First-principles data

the Ti-Zn compound Ti2Zn [P63/mmc] (constrained to the Ti2Al lattice) was studied in DFT (PBEsol), where its magnetic moment equals 0.00 μB/atom. Within r2SCAN meta-GGA, the lanthanum rhodium bismuth oxide LaRhBiO6 [P312] is found to have a magnetic moment of 0.11 μB/atom. the nickel vanadium oxide Ni3V2O8 [P-1] was studied in MS0, where its magnetic moment equals 0.31 μB/atom. the Mg-Ce-Sn compound MgCeSn [I4/mmm] was studied in PBEsol+SOC, where its magnetic moment equals 0.27 μB/atom. LaBiRuAlO6 [R3] was studied in BEEF-vdW, where its magnetic moment equals 0.10 μB/atom. Within LDA (VWN), Gd2BiO2 [I4/mmm] (+2% biaxial strain in the (001) plane) is found to have a magnetic moment of 2.79 μB/atom. V4Te7Se [P3m1] was studied in r2SCAN+D3(BJ), where its magnetic moment equals 0.43 μB/atom. the rubidium iron selenide RbFeSe2 [C2/c] (+1.6% isotropic strain within the (010) plane) was studied in r2SCAN+rVV10, where its magnetic moment equals 0.00 μB/atom. Within r2SCAN meta-GGA, the Ta-Mn-Co-Pd compound Ta6Mn4CoPd [I4/mmm] is found to have a magnetic moment of 0.16 μB/atom. the Fe-Al compound Fe7Al2 [P-3m1] was studied in optB88-vdW, where its magnetic moment equals 1.64 μB/atom. Within PBEsol+SOC, the Co-Cu-In compound CoCuIn2 [Imm2] is found to have a magnetic moment of 0.05 μB/atom. Within HSE06 hybrid DFT, the Fe-Zn-Cu compound FeZn2Cu [P4/mmm] is found to have a magnetic moment of 0.72 μB/atom. Within DFT (PBEsol), the Ti-Au compound TiAu2 [I4/mmm] is found to have a magnetic moment of 0.09 μB/atom. Within PBEsol+SOC, Cs3CuF6 [P-1] (at 6 GPa) is found to have a magnetic moment of 0.20 μB/atom. the cobalt indium boride Co3In2B2 [Cmmm] was studied in HSEsol, where its magnetic moment equals 0.49 μB/atom. Within DFT (PBEsol), Cr6MnCoSn4 [I4mm] (remark: doubtful) is found to have a magnetic moment of 0.01 μB/atom. Within WC, Heusler FeCo2Ge is found to have a magnetic moment of 1.37 μB/atom. Experimentally, FeCo2Ge (Fm-3m) has a saturation moment per atom of 1.43 μB (L2_1). the sodium europium sulfide NaEuS2 [R-3m] was studied in HSE06 hybrid DFT, where its magnetic moment equals 1.50 μB/atom. Within HSE06 hybrid DFT, Eu2NiPdZn2Al4 [Amm2] is found to have a magnetic moment of 1.44 μB/atom. Within DFT-LDA, the cadmium manganese selenide CdMnSe2 [Pmm2] (remark: not the ground state) is found to have a magnetic moment of 1.25 μB/atom. MnGaGe [P4/nmm] (+1.5% shear strain between [110] and [001]) was studied in r2SCAN meta-GGA, where its magnetic moment equals 1.03 μB/atom. Measurements on unstrained MnGaGe (P4/nmm) find a saturation moment per atom of 0.5533 μB (4.2 K, saturation magnetization). Within optB88-vdW, NbCo2Zn [Fm-3m] (+1.2% biaxial strain in the (001) plane) is found to have a magnetic moment of 0.23 μB/atom. Within r2SCAN meta-GGA, the potassium samarium selenide KSmSe2 [R-3m] (under 1.5 GPa pressure) is found to have a magnetic moment of 1.25 μB/atom. Within MS-PBEl, antiperovskite Fe3PdN is found to have a magnetic moment of 1.70 μB/atom.